Computed values

According to DFT (PBEsol), Te substituting for P (TeP) (next to 4 In) in In4GaP2As3 in R3m, #160 (doped with 16.7% tellurium) has a lattice parameter along the a axis of 4.254 Å, a unit-cell parameter c of 51.54 Å, an average distance from the dopant site to its 4 nearest neighbors of 2.877 Å and a change in cell volume per atom of 3.213 %. At the r2SCAN meta-GGA level, As substituting for Ge (AsGe) in FeSi-type RhGe (1 out of 16) shows a lattice parameter along the a axis of 4.927 Å, an average distance from the dopant site to its 13 nearest neighbors of 2.872 Å and a change in cell volume per atom of 1.382 %. According to rev-vdW-DF2, Si substituting for Sb (SiSb) (5-fold site) in orthorhombic Sb2Se3 in Pnma, #62 (doped with 6.25% silicon) has a lattice parameter along the a axis of 11.89 Å, a b lattice parameter of 3.995 Å, a unit-cell parameter c of 11.44 Å, an average distance from the dopant site to its 5 nearest neighbors of 2.657 Å and a change in cell volume per atom of -0.762 %. According to r2SCAN meta-GGA, Al substituting for Si (AlSi) in sinoite (Si2N2O) (1 out of 12) has a lattice parameter along the a axis of 8.963 Å, a b lattice parameter of 5.523 Å, a unit-cell parameter c of 4.893 Å, an average distance from the dopant site to its 4 nearest neighbors of 1.812 Å and a change in cell volume per atom of 1.992 %. According to DFT (PBEsol), Pb2FeTaO6 in P4/mmm, #123 (remark: not the ground state) has a lattice parameter along the a axis of 3.946 Å, a unit-cell parameter c of 8.036 Å, a mass per unit volume of 9.917 g/cm3, an average nearest-neighbor distance ⟨d_NN⟩ of 2.106 Å and an average distance from Fe to its 6 nearest neighbors of 1.995 Å. According to DFT (PBEsol), Sb substituting for Zr (SbZr) in Zr3Ge3N8 in R3, #146 (1 out of 6) has a lattice parameter along the a axis of 9.406 Å, a unit-cell parameter c of 6.797 Å, an average distance from the dopant site to its 4 nearest neighbors of 2.112 Å and a change in cell volume per atom of 2.029 %. At the DFT (PBEsol) level, ZrTi3O8 in Pm, #6 shows a lattice parameter along the a axis of 6.042 Å, a b lattice parameter of 3.791 Å and a unit-cell parameter c of 9.184 Å. At the r2SCAN meta-GGA level, SnSi9 in Cm, #8 shows a lattice parameter along the a axis of 13.00 Å, a b lattice parameter of 3.920 Å and a unit-cell parameter c of 9.610 Å. At the r2SCAN meta-GGA level, SrGaAl2Si in P-3m1, #164 shows a lattice parameter along the a axis of 4.167 Å and a unit-cell parameter c of 15.45 Å. At the DFT (PBEsol) level, In5P3As2 in I-4m2, #119 shows a lattice parameter along the a axis of 4.220 Å, a unit-cell parameter c of 29.76 Å, a mass per unit volume of 5.119 g/cm3, an average nearest-neighbor distance ⟨d_NN⟩ of 2.571 Å and a shortest interatomic distance of 2.558 Å. According to DFT (PBE), Mo substituting for W in a sheet of WTe2 (1 in 12) has a lattice parameter along the a axis of 3.568 Å, a geometric thickness (center to center of the outermost atoms) of 3.638 Å, an average distance from the dopant site to its 6 nearest neighbors of 2.744 Å and a change in the in-plane area per atom of 0.006 %. According to DFT (PBEsol), In substituting for Sn in Pb2SnTiO6 in P4mm (1 in 4) has a lattice parameter along the a axis of 5.569 Å, a unit-cell parameter c of 4.340 Å, an average distance from the dopant site to its 6 nearest neighbors of 2.171 Å and a change in cell volume per atom of 2.255 %. According to PBE+D3(BJ), 3R-WS2 in R3m, #160 has a lattice parameter along the a axis of 3.157 Å and a unit-cell parameter c of 18.13 Å. In experiments on it, a = 3.158, c = 18.49 Å (3R). At the DFT (PBEsol) level, a (0001) film of Ni (thickness t ≈ 10 Å) shows a lattice parameter along the a axis of 2.447 Å, an average nearest-neighbor distance ⟨d_NN⟩ of 2.432 Å and a geometric thickness (center to center of the outermost atoms) of 7.968 Å. At the DFT (PBE) level, Hf2SnSiO8 in I-4m2 shows a lattice parameter along the a axis of 6.747 Å, a unit-cell parameter c of 6.417 Å, a mass per unit volume of 7.183 g/cm3, an average nearest-neighbor distance ⟨d_NN⟩ of 1.852 Å and an average distance from Sn to its 4 nearest neighbors of 1.931 Å. At the rev-vdW-DF2 level, SnZnTe2 in R3m, #160 shows a lattice parameter along the a axis of 4.291 Å, a unit-cell parameter c of 24.90 Å, a mass per unit volume of 5.511 g/cm3, an average nearest-neighbor distance ⟨d_NN⟩ of 2.727 Å and a mean layer spacing of 8.300 Å. At the DFT (PBE) level, Sn substituting for Bi (SnBi) in Zr2Co2BiSb in R3m, #160 (1 out of 4) shows a lattice parameter along the a axis of 4.342 Å, a unit-cell parameter c of 21.38 Å, an average distance from the dopant site to its 4 nearest neighbors of 2.673 Å and a change in cell volume per atom of -0.440 %. At the r2SCAN+D3(BJ) level, Sc substituting for Hf (ScHf) (site 3 of 3) in Hf3S5Se in P3m1, #156 (1 out of 12) shows a lattice parameter along the a axis of 3.631 Å, a unit-cell parameter c of 17.85 Å, an average distance from the dopant site to its 6 nearest neighbors of 2.620 Å and a change in cell volume per atom of -0.087 %. At the DFT (PBEsol) level, O substituting for N (ON) (next to 3 Mo and 3 W) in WMo3N4 in P-6m2, #187 (1 out of 16) shows a lattice parameter along the a axis of 2.834 Å, a unit-cell parameter c of 11.39 Å, an average distance from the dopant site to its 6 nearest neighbors of 2.231 Å and a change in cell volume per atom of 0.488 %. According to r2SCAN meta-GGA, a sheet of WO2 has a lattice parameter along the a axis of 2.824 Å and a geometric thickness (center to center of the outermost atoms) of 2.463 Å. According to DFT (PBEsol), B2 TiFe has a lattice parameter along the a axis of 2.920 Å. Experiment gives it a = 2.976 Å (superlattice lines not definitely detectable, X-ray diffraction). At the r2SCAN meta-GGA level, Mg3SeTe2 in C2/m shows a lattice parameter along the a axis of 21.26 Å, a b lattice parameter of 4.096 Å, a unit-cell parameter c of 7.097 Å and a lattice parameter β (conventional cell) of 109.4 °. According to DFT (PBE), Cd substituting for Al (CdAl) (4-fold site) in Al2NP in P3m1, #156 (doped with 12.5% cadmium) has a lattice parameter along the a axis of 3.446 Å, a unit-cell parameter c of 6.028 Å, an average distance from the dopant site to its nearest neighbor of 2.203 Å and a change in cell volume per atom of 1.507 %. According to DFT (PBE), Nb2MoCN2 in P-6m2, #187 has a lattice parameter along the a axis of 2.957 Å, a unit-cell parameter c of 8.592 Å, a mass per unit volume of 8.214 g/cm3, an average nearest-neighbor distance ⟨d_NN⟩ of 2.201 Å and a shortest interatomic distance of 2.176 Å. At the DFT (PBE) level, S substituting for N (SN) in HfNb3C2N2 in P-6m2, #187 (1 out of 8) shows a lattice parameter along the a axis of 3.114 Å, a unit-cell parameter c of 11.04 Å, an average distance from the dopant site to its 6 nearest neighbors of 2.421 Å and a change in cell volume per atom of 3.005 %. At the PBE+D3(BJ) level, Hf3ZrSe8 in P2/m, #10 shows a lattice parameter along the a axis of 6.070 Å, a b lattice parameter of 7.445 Å, a unit-cell parameter c of 6.438 Å, a mass per unit volume of 7.183 g/cm3, an average nearest-neighbor distance ⟨d_NN⟩ of 2.667 Å and a lattice parameter β (conventional cell) of 90.03 °. At the DFT (PBEsol) level, As substituting for Si (AsSi) (site 2 of 4) in Zr2TiPtSi4 in Pm, #6 (doped with 25% arsenic, biaxially strained by -2% in the ordered crystal's own (001) plane) shows a lattice parameter along the a axis of 4.985 Å, a b lattice parameter of 3.655 Å, a unit-cell parameter c of 7.357 Å, an average distance from the dopant site to its 9 nearest neighbors of 2.849 Å and a change in cell volume per atom of 4.125 %. According to DFT (PBEsol), Mn substituting for Fe (MnFe) (site 3 of 3) in InFe3O6 in R3, #146 (1 out of 12) has a lattice parameter along the a axis of 5.110 Å, a unit-cell parameter c of 13.82 Å, an average distance from the dopant site to its 6 nearest neighbors of 1.921 Å and a change in cell volume per atom of -0.244 %. According to r2SCAN meta-GGA, PaN in Fm-3m, #225 has a lattice parameter along the a axis of 4.946 Å. Measurements on it find a = 5.05 Å. At the DFT (PBEsol) level, Te substituting for As in pyrite-type SiAs2 in Pa-3 (1 in 16) shows a lattice parameter along the a axis of 6.078 Å, an average distance from the dopant site to its 4 nearest neighbors of 2.668 Å and a change in cell volume per atom of 2.350 %. At the DFT (PBEsol) level, Li substituting for Ni (next to 4 Mn and 8 Ni) in MnFeNi6 in P4/mmm (under -2% of biaxial strain in the (001) plane, 4.17% Li) shows a lattice parameter along the a axis of 3.429 Å, a unit-cell parameter c of 7.162 Å, an average distance from the dopant site to its 12 nearest neighbors of 2.482 Å and a change in cell volume per atom of 0.046 %. At the r2SCAN meta-GGA level, Cd substituting for In (CdIn) (next to 3 As and 1 Sb) in In2AlAs2Sb in P3m1, #156 (doped with 25% cadmium) shows a lattice parameter along the a axis of 4.262 Å, a unit-cell parameter c of 10.83 Å, an average distance from the dopant site to its 4 nearest neighbors of 2.679 Å and a change in cell volume per atom of -0.946 %.